Computed values

magnesium zirconium trioxide (MgZrO<sub>3</sub>) in P4mm by MS2 => electron effective mass 0.45 m_e
Pb<sub>2</sub>SeBr<sub>2</sub> in R-3m, -1.2% uniaxial strain along [1-100] by HLE17 => calculated smallest direct gap 2.271 eV
TiNbZn4 in F-43m, -4.5% biaxial strain in the (001) plane by WC => density of states within about 0.2 eV of the Fermi level 0.983 states/eV per atom
C<sub>16</sub>H<sub>12</sub>N<sub>2</sub>O<sub>8</sub>PtS<sub>4</sub> in P-1, at 8 GPa by HSE06+D3(BJ) (remark: doubtful) => hole mass (harmonic mean over directions) 4.508 m_e
PdZr<sub>2</sub>Si<sub>2</sub> in P4/mbm by r2SCAN meta-GGA => density 6.762 g/cm³, mean distance to the nearest neighbour 2.539 Å, lattice constant a 6.467 Å, lattice constant c 4.053 Å, shortest distance from Pd to another atom 2.540 Å
Rh<sub>3</sub>TiCa<sub>2</sub> in R-3m by PET-OMat-S (machine-learned potential) => volume 19 Å³/atom
C<sub>4</sub>Si in R3m, -2.4% uniaxial strain along [0001] by GGA-PBEsol => calculated band gap 1.4 eV
Au<sub>5</sub>W in P-62m, +1.2% biaxial strain in the (0001) plane by r2SCAN meta-GGA => reflectance at 589 nm 49.15 %, refractive index at 589 nm 3.769, extinction coefficient at 589 nm 2.628, refractive index at 193 nm 1.338, extinction coefficient at 193 nm 2.052
Mo<sub>5</sub>Mn<sub>4</sub>V in P4/mmm by r2SCAN meta-GGA (remark: doubtful: a missing or small moment may come from starting with too little spin, or none) => density of states within about 0.2 eV of the Fermi level 0.960 states/eV per atom, shear modulus (Hill average) 95.64 GPa, Young's modulus (Hill average) 256.9 GPa, elastic constant C11 402.9 GPa, elastic constant C12 210.9 GPa, elastic constant C13 204.0 GPa
ScBN<sub>2</sub> in P-6m2, on the lattice of AlBN2 by rev-vdW-DF2 => density of states within about 0.4 eV of the Fermi level 0.604 states/eV per atom
Ni<sub>2</sub>Nb<sub>5</sub> in I4/mmm by HSE06 hybrid DFT => density of states within about 0.2 eV of the Fermi level 0.794 states/eV per atom
FeCo<sub>7</sub> in Imm2 by MACE-MPA-0 (machine-learned potential) => shear modulus (Hill average) 73.32 GPa, Young's modulus (Hill average) 193.2 GPa, Poisson's ratio (Hill average) 0.318, longitudinal speed of sound in a polycrystal 5.585 km/s, transverse speed of sound in a polycrystal 2.886 km/s, elastic Debye temperature 431.9 K
V<sub>5</sub>Ge in Cmmm, +1.5% biaxial strain in the (100) plane by r2SCAN meta-GGA => lattice constant a 4.061 Å, lattice constant b 12.51 Å, lattice constant c 3.193 Å, density 6.704 g/cm³, mean distance to the nearest neighbour 2.574 Å, shortest distance from V to its first shell of neighbours 2.562 Å
Pt<sub>4</sub>AgNi<sub>2</sub> in Imm2 by GGA-PBEsol => density of states within about 0.2 eV of the Fermi level 1.485 states/eV per atom, spin polarisation near the Fermi level -36.60 %, largest spin moment on one atom 0.705 μB
AlZnSbS in R3m by PET-OMat-S (machine-learned potential) => shear modulus (Hill average) 26.41 GPa, Young's modulus (Hill average) 67.32 GPa, elastic constant C11 84.02 GPa, elastic constant C12 31.71 GPa, elastic constant C13 26.46 GPa, elastic constant C33 112.2 GPa
CoCu in Pm-3m by RPA@PBEsol (remark: doubtful: it includes the strain energy of another functional's geometry) => formation energy 0.3 eV/atom
Cr2TaNb2N5 in P1 by HSE06 hybrid DFT => density of states within about 0.4 eV of the Fermi level 0.229 states/eV per atom, spin polarisation near the Fermi level -16.55 %, largest spin moment on one atom 2.427 μB
SnIn<sub>2</sub>AgAu<sub>2</sub> in R3m, -2.4% biaxial strain in the (0001) plane by GGA-PBEsol (remark: doubtful) => energy relative to the unstrained cell 6.998 meV/atom
InCuPdZr in F-43m by HSE06 hybrid DFT (remark: doubtful: it includes the strain energy of another functional's geometry) => formation energy -0.6 eV/atom
C<sub>14</sub>H<sub>12</sub>F<sub>12</sub>I<sub>2</sub>N<sub>2</sub> in P-1 by PET-MAD-S 1.6+D3(BJ) (machine-learned potential) => lowest optical phonon at the zone centre (negative if imaginary) 28.87 cm⁻¹
orthorhombic dinickel silicide, +2% uniaxial strain along [010] by r2SCAN meta-GGA => volume 11 Å³/atom [measured: unstrained Ni2Si (Pnma): volume = 10.92 Å³/atom (diffraction)]
Ni<sub>5</sub>Pt<sub>3</sub> in P4/mmm by r2SCAN meta-GGA => calculated band gap 0.0 eV
Co3Ni3Ge2Si4 in Pm, +1.12% shear strain between [100] and [010] by GGA-PBEsol => density of states within about 0.4 eV of the Fermi level 0.535 states/eV per atom, energy relative to the unstrained cell 0.551 meV/atom, shear stress 1.356 GPa
Sn<sub>3</sub>HfS<sub>6</sub>Te<sub>2</sub> in P3m1 by r²SCAN-L (remark: doubtful: it includes the strain energy of another functional's geometry) => formation energy -0.6 eV/atom